Simulation summary

Rb2Al2Se3S (space group P1), at 1 GPa by AK13 -> calculated minimum direct band gap 4.986 eV
hexagonal IrPb (space group P6₃/mmc, no. 194) by PET-MAD-S 1.6 (machine-learned potential) -> mean atomic volume 21 Å^3/atom; vs expt.: volume 19.21 Å³/atom (diffraction)
C4H5BrClN3 (space group P-1) by HSE06+D3 (remark: doubtful) -> directionally averaged hole effective mass (harmonic mean) 1.768 m_e
tetragonal MnPd₅Bi (space group P4/mmm, no. 123), 120° spin spiral by optB86b-vdW (remark: doubtful) -> ΔE vs. the calculation with initially parallel spins 44.95 meV per Mn atom
orthorhombic LaLu₅IrSe₂ (space group Amm2, no. 38) by HSE06 -> DOS near EF (about ±0.2 eV) 0.560 states/eV per atom
cubic LaPb (space group Pm3̄m, no. 221) by HSEsol+SOC -> calculated band gap 0.0 eV
rhombohedral Ga₂Al₅Sb₇ (space group R3m, no. 160) by SevenNet-l3i5 (machine-learned potential) -> E_f -0.2 eV per atom
CaGeTe2 (space group Fd-3m) by HSE06 -> calculated minimum direct band gap 2.325 eV, median optical transition energy 3.765 eV